Simulation summary

Crystal  Symmetry  System  Theory  Result  measured
Ti3MoRu2  P4/mmm  -  WC  electronic density of states near the Fermi level (within about 0.2 eV) 0.696 states/eV per atom  -
IrSnSe4  C2/m  (100)-plane biaxial strain: +0.8%  optB86b-vdW  electronic density of states near the Fermi level (within about 0.2 eV) 0.651 states/eV per atom  -
TaNb2S2Se4  P3m1  -  rVV10  electronic density of states near the Fermi level (within about 0.2 eV) 0.649 states/eV per atom; isotropic shear modulus μ (Hill approximation) 27.60 GPa; isotropic Young's modulus in the Voigt–Reuss–Hill (VRH) scheme 68.50 GPa; stiffness matrix element C11 131.8 GPa; stiffness matrix element C12 27.73 GPa; stiffness matrix element C13 16.78 GPa  -
V2In  I4/mmm  (001)-plane biaxial strain: -2%  r2SCAN+SOC  electronic density of states near the Fermi level (within about 0.2 eV) 0.606 states/eV per atom; average Fermi velocity 3.965 10⁵ m/s; elastic strain energy 11.68 meV per atom; average in-plane normal stress (+ tensile, − compressive) -6.009 GPa  -
HfCuNiAl  F-43m  -  DFT (LDA)  electronic density of states near the Fermi level (within about 0.2 eV) 0.418 states/eV per atom; average Fermi velocity 4.257 10⁵ m/s  -
HfZr3Cu2  P4mm  -  DFT (r2SCAN)  electronic density of states near the Fermi level (within about 0.2 eV) 0.536 states/eV per atom; direction-averaged Drude plasma frequency 3.480 eV; basal-plane Drude plasma energy ħω_p 3.734 eV; c-axis Drude plasma frequency 2.908 eV; (ρλ)_avg over directions 18.57 10⁻¹⁶ Ω m²; ρλ figure of merit for basal-plane transport 15.51 10⁻¹⁶ Ω m²  -
ScPt2Si2  C2/m  -  HSE12  electronic density of states near the Fermi level (within about 0.2 eV) 0.224 states/eV per atom  -
rutile-type iridium dioxide  -  (110)-plane biaxial strain: -2.4%  DFT-PBEsol  electronic density of states near the Fermi level (within about 0.2 eV) 0.453 states/eV per atom; direction-averaged Drude plasma frequency 3.996 eV; (ρλ)_avg over directions 11.87 10⁻¹⁶ Ω m²; elastic strain energy 30.10 meV per atom; average in-plane normal stress (+ tensile, − compressive) -19.94 GPa  -
HfSnSe3Te  P3m1  -  DFT (LDA)  electronic density of states near the Fermi level (within about 0.2 eV) 0.144 states/eV per atom  -
SrAg2P2  I4/mmm  -  DFT-PBEsol  electronic density of states near the Fermi level (within about 0.2 eV) 0.369 states/eV per atom; direction-averaged Drude plasma frequency 3.314 eV; basal-plane Drude plasma energy ħω_p 2.774 eV; c-axis Drude plasma frequency 4.190 eV; (ρλ)_avg over directions 20.34 10⁻¹⁶ Ω m²; ρλ figure of merit for basal-plane transport 34.60 10⁻¹⁶ Ω m²  -
InGa2AsSb2  P3m1  (0001)-plane biaxial strain: -2.4%  DFT (r2SCAN)  electronic density of states near the Fermi level (within about 0.2 eV) 0.055 states/eV per atom; elastic strain energy 12.14 meV per atom; average in-plane normal stress (+ tensile, − compressive) -2.922 GPa  -
TiRu2Si  Fm-3m  -  DFT (LDA)  electronic density of states near the Fermi level (within about 0.2 eV) 0.039 states/eV per atom  -
orthorhombic copper germanium selenide  Imm2  (010) plane strained biaxially by +1%, remaining dimensions unchanged  DFT-PBEsol  electronic density of states near the Fermi level (within about 0.2 eV) 0.167 states/eV per atom; elastic strain energy 2.158 meV per atom; average in-plane normal stress (+ tensile, − compressive) 1.582 GPa  -
BaCuInSn  R3m  lattice parameters set to BaPdInSn values  AM05  electronic density of states near the Fermi level (within about 0.2 eV) 0.514 states/eV per atom; average Fermi velocity 3.961 10⁵ m/s  -
TiHf  P4/mmm  -  DFT-PBEsol  electronic density of states near the Fermi level (within about 0.2 eV) 1.835 states/eV per atom; average Fermi velocity 3.219 10⁵ m/s  -
L12 TiIr3  -  (111)-plane biaxial strain: +2%  DFT-PBEsol  electronic density of states near the Fermi level (within about 0.2 eV) 0.709 states/eV per atom; average Fermi velocity 4.691 10⁵ m/s; elastic strain energy 24.54 meV per atom; average in-plane normal stress (+ tensile, − compressive) 13.21 GPa  -
ZrIn3  I4/mmm  +2.4% biaxial strain in the (001) plane  DFT-PBEsol  electronic density of states near the Fermi level (within about 0.2 eV) 0.426 states/eV per atom; average Fermi velocity 5.495 10⁵ m/s; elastic strain energy 14.20 meV per atom; average in-plane normal stress (+ tensile, − compressive) 4.026 GPa  -
Mg3Pd2Cu  P4/mmm  -  DFT-PBEsol  electronic density of states near the Fermi level (within about 0.2 eV) 0.342 states/eV per atom; isotropic shear modulus μ (Hill approximation) 34.03 GPa; isotropic Young's modulus in the Voigt–Reuss–Hill (VRH) scheme 91.08 GPa; stiffness matrix element C11 116.0 GPa; stiffness matrix element C12 78.73 GPa; stiffness matrix element C13 87.20 GPa  -
Y4In3GaSe2  Pm  -  DFT-PBEsol  electronic density of states near the Fermi level (within about 0.2 eV) 0.232 states/eV per atom  -
Sc3Ni2Hg  P4/mmm  -  hybrid DFT (HSE06)  electronic density of states near the Fermi level (within about 0.2 eV) 0.534 states/eV per atom; isotropic shear modulus μ (Hill approximation) 45.02 GPa; isotropic Young's modulus in the Voigt–Reuss–Hill (VRH) scheme 117.3 GPa; stiffness matrix element C11 171.4 GPa; stiffness matrix element C12 69.69 GPa; stiffness matrix element C13 65.90 GPa  -
LiTiZnGa  Pmmm  lattice parameters set to MgTiZnGa values  AM05  electronic density of states near the Fermi level (within about 0.2 eV) 0.634 states/eV per atom; average Fermi velocity 3.472 10⁵ m/s  -
PtAuAgZn  P4mm  -  DFT (r2SCAN)  electronic density of states near the Fermi level (within about 0.2 eV) 0.254 states/eV per atom; average Fermi velocity 10.68 10⁵ m/s; direction-averaged Drude plasma frequency 7.389 eV; basal-plane Drude plasma energy ħω_p 7.369 eV; c-axis Drude plasma frequency 7.428 eV; (ρλ)_avg over directions 10.51 10⁻¹⁶ Ω m²  -
PdCu4  I4/m  uniaxially strained by +0.75% along [001]  DFT (r2SCAN)  electronic density of states near the Fermi level (within about 0.2 eV) 0.305 states/eV per atom; elastic strain energy 0.170 meV per atom; longitudinal stress in uniaxial tension (+) or compression (−) 0.588 GPa  -
ZnInAl  P4/nmm  -  DFT-PBEsol  electronic density of states near the Fermi level (within about 0.2 eV) 0.369 states/eV per atom; isotropic shear modulus μ (Hill approximation) 20.08 GPa; isotropic Young's modulus in the Voigt–Reuss–Hill (VRH) scheme 54.37 GPa; stiffness matrix element C11 83.49 GPa; stiffness matrix element C12 48.13 GPa; stiffness matrix element C13 46.72 GPa  -
RhCu2Al4  I4/mmm  -  MS1  electronic density of states near the Fermi level (within about 0.2 eV) 0.305 states/eV per atom  -
B2 CoFe  -  -  WC  electronic density of states near the Fermi level (within about 0.2 eV) 0.791 states/eV per atom; average Fermi velocity 3.750 10⁵ m/s; electron spin polarization in an energy window around EF -60.27 %; maximum spin magnetic moment on a single atom 2.802 μ_B  ordered moment 3.05 μB (ordered CsCl type, for Fe, approximate)
NaO2F2  C2/m  -  DFT-PBEsol  electronic density of states near the Fermi level (within about 0.2 eV) 0.431 states/eV per atom  -
Ir3Cu  Pmmm  -  DFT (r2SCAN)  electronic density of states near the Fermi level (within about 0.2 eV) 0.883 states/eV per atom; average Fermi velocity 4.110 10⁵ m/s; direction-averaged Drude plasma frequency 6.322 eV; (ρλ)_avg over directions 6.737 10⁻¹⁶ Ω m²  -
FeB  Cmcm  -  DFT-PBEsol  electronic density of states near the Fermi level (within about 0.2 eV) 0.803 states/eV per atom; average Fermi velocity 2.489 10⁵ m/s; electron spin polarization in an energy window around EF -55.85 %; maximum spin magnetic moment on a single atom 1.169 μ_B  FeB (Pnma): ordered moment 1.1 μB (for Fe, 4 K, magnetisation)
MgNbGa2  P4/mmm  -  DFT-PBEsol  electronic density of states near the Fermi level (within about 0.2 eV) 0.541 states/eV per atom; average Fermi velocity 5.214 10⁵ m/s; isotropic shear modulus μ (Hill approximation) 55.73 GPa; isotropic Young's modulus in the Voigt–Reuss–Hill (VRH) scheme 142.8 GPa; stiffness matrix element C11 151.6 GPa; stiffness matrix element C12 76.21 GPa  -
Al2WMo  P4mm  -  DFT (r2SCAN)  electronic density of states near the Fermi level (within about 0.2 eV) 0.420 states/eV per atom; average Fermi velocity 5.036 10⁵ m/s; direction-averaged Drude plasma frequency 4.493 eV; basal-plane Drude plasma energy ħω_p 5.018 eV; c-axis Drude plasma frequency 3.195 eV; (ρλ)_avg over directions 14.07 10⁻¹⁶ Ω m²  -
Ti4PAsBiSb  P2/m  -  vdW-DF3-opt1  electronic density of states near the Fermi level (within about 0.2 eV) 0.648 states/eV per atom  -